Simulation summary

At the revPBE+D3(BJ) level, phenacite-type trigermanium tetranitride (0001) (7.7 Å thick film) shows an IP of 5.67 eV.
At the PET-OMat-S (machine-learned potential) level, W3MoSi8 in No. 10 shows a modulus of rigidity (Hill average) of 159.4 GPa, an isotropic Young's modulus in the Voigt–Reuss–Hill (VRH) scheme of 382.2 GPa and a polycrystalline Poisson's ratio ν (Hill average) of 0.199.
At the HSE06@PBE level, In2AlN3 (010) in No. 44 (20.3 Å thick film) shows an IP of 5.90 eV.
At the vdW-DF-cx level, the (110) surface of BeNi in Pm-3m (7.3 Å film) shows a computed electronic band gap of 0.00 eV.
At the GGA-PBEsol level, a neutral Ga-on-As antisite (next to 3 Ga and 1 In) in InGa2SbAs2 in P3m1 (24-atom cell, from the pure elements) shows a formation enthalpy of 1.45 eV.
According to SevenNet-0 (machine-learned potential), WZrSi2 (010) in No. 26 (15.0 Å thick film) has a surface formation energy of 2.15 J m⁻².
According to DFT-LDA, Si substituting for Al (site 1 of 2) in Ga2Al2AsSb3 in R3m (1 in 8) (remark: doubtful) has an electronic density of states near the Fermi level (within about 0.4 eV) of 0.100 states/eV per atom.
At the MACE-MPA-0 (machine-learned potential) level, Nb3WSi8 (010) in No. 71 (4.1 Å thick film) shows a surface formation energy of 1.92 J m⁻².
According to GGA-PBEsol, BeSiP2 (11-20) in No. 160 (10.8 Å thick film) has a surface formation energy of 1.06 J m⁻².
According to PET-MAD-S 1.6 (machine-learned potential), Nb2WRuN3 (100) in No. 44 (4.2 Å thick film) has a surface formation energy of 1.57 J m⁻².
According to optB88-vdW, zinc-blende carborundum (110) (H-terminated 12.3 Å slab) has a surface energy referenced to the bulk and molecular H2 of 0.013 J m⁻².
According to DFT-LDA, hafnium dioxide (100) in No. 137 (7.2 Å thick film) has a computed minimum direct energy gap of 3.759 eV. In experiments on bulk HfO2 (monoclinic, P21/c), the smallest direct gap is 5.61 eV (powder, 300 K, diffuse reflectance).
According to SCAN, a freestanding sheet of SnGeSe2 in No. 11 (2 monolayers) has an electron affinity of 3.96 eV.
According to r²SCAN, the neutral Rb vacancy in RbZn4As3 in No. 123 (32 atoms per supercell) has a computed largest energy gap near the Fermi level of 0.300 eV and a computed energy separation between the highest filled and lowest empty states of 0.000 eV. Experimentally, undoped RbZn4As3 (P4/mmm) has a band gap of 0.58 eV (polycrystal, Arrhenius fit of intrinsic resistivity above 595 K).
According to DFT-LDA, nickel monohydride (110) in No. 225 (6.5 Å thick film) has an electron work function of 4.32 eV.
According to PBE0@PBE, 2H-gallium monoarsenide (11-20) (10.2 Å thick film) has an IP of 5.82 eV. When GaAs (F-43m) is measured, the ionisation energy is 5.47 eV (vacuum-cleaved surface).